DFT-PBEsol run on Mg2Ge2PBi3 [C2], +6.75% shear strain between [001] and [010] (remark: doubtful: differences from other cells or methods may come from unequal k-meshes, smearings or other settings; without LO-TO splitting) finished: maximum zone-center phonon frequency (no LO-TO splitting) = 341 cm⁻¹
DFT-PBEsol run on cubic Zn₄OTe₃ [P4̄3m], (001) biaxial strain, ε = -1.5% (remark: without LO-TO splitting) finished: maximum zone-center phonon frequency (no LO-TO splitting) = 346 cm⁻¹
DFT-r2SCAN run on α-Sr2VO4 [I4/mmm], +0.8% biaxial strain in the (100) plane (remark: without LO-TO splitting) finished: maximum zone-center phonon frequency (no LO-TO splitting) = 572 cm⁻¹; vs experimental value: unstrained Sr2VO4 (I4/mmm): highest zone-centre phonon = 605 cm⁻¹ (polycrystal, 280 K, Lorentz fit to infrared reflectivity)
DFT-PBEsol run on PtTiCu2 [Cmmm] (remark: without LO-TO splitting) finished: maximum zone-center phonon frequency (no LO-TO splitting) = 255 cm⁻¹
DFT-PBEsol run on PbCd4Se5 [Imm2], +1.8% shear strain between [100] and [010] (remark: without LO-TO splitting) finished: maximum zone-center phonon frequency (no LO-TO splitting) = 187 cm⁻¹
HSE06+D3 run on orthorhombic BFCl₂ [Cmcm], under 3 GPa pressure (remark: without LO-TO splitting) finished: maximum zone-center phonon frequency (no LO-TO splitting) = 1276 cm⁻¹
DFT-PBEsol run on tetragonal ordered Mo₀.₅W₀.₅O₂ [P4̄2₁m] (remark: without LO-TO splitting) finished: maximum zone-center phonon frequency (no LO-TO splitting) = 816 cm⁻¹
DFT (LDA) run on SrMgTe2 [R-3m] (remark: without LO-TO splitting) finished: maximum zone-center phonon frequency (no LO-TO splitting) = 227 cm⁻¹
r2SCAN+D3(BJ) run on BaGa2H6 [R3m] (remark: without LO-TO splitting) finished: maximum zone-center phonon frequency (no LO-TO splitting) = 1846 cm⁻¹
PBEsol+D3(BJ) run on Mg2Sn2P3As [C2] (remark: without LO-TO splitting) finished: maximum zone-center phonon frequency (no LO-TO splitting) = 370 cm⁻¹
DFT-r2SCAN run on rhombohedral Ba₂CaZn₃O₃S₃ [R3], (0001) plane strained biaxially by -4.5%, remaining dimensions unchanged (remark: without LO-TO splitting) finished: maximum zone-center phonon frequency (no LO-TO splitting) = 588 cm⁻¹
HSE06+D3(BJ) run on tetragonal Ta₃S₂ [I4/mmm] (remark: doubtful: this method may have relaxed the cell to another structure than the given one; without LO-TO splitting) finished: maximum zone-center phonon frequency (no LO-TO splitting) = 342 cm⁻¹
PET-OMat-S (machine-learned potential) run on WCo3Al2 [P4/mmm], +1.5% biaxial strain in the (001) plane, other dimensions held (remark: without LO-TO splitting) finished: maximum zone-center phonon frequency (no LO-TO splitting) = 358 cm⁻¹
PET-OMat-S (machine-learned potential) run on trigonal Fe₂CoIr₆ [P3̄1m] (remark: without LO-TO splitting) finished: maximum zone-center phonon frequency (no LO-TO splitting) = 277 cm⁻¹
DFT-r2SCAN run on monoclinic Ba₂CaMoO₆ [C2/m] (remark: without LO-TO splitting) finished: maximum zone-center phonon frequency (no LO-TO splitting) = 800 cm⁻¹; vs experimental value: Ba2CaMoO6 (Fm-3m): highest zone-centre phonon = 802 cm⁻¹ (powder, Raman)
DFT-r2SCAN run on Pt2Mo-type MoNi₂, (001) biaxial strain, ε = -4.5% (remark: without LO-TO splitting) finished: maximum zone-center phonon frequency (no LO-TO splitting) = 297 cm⁻¹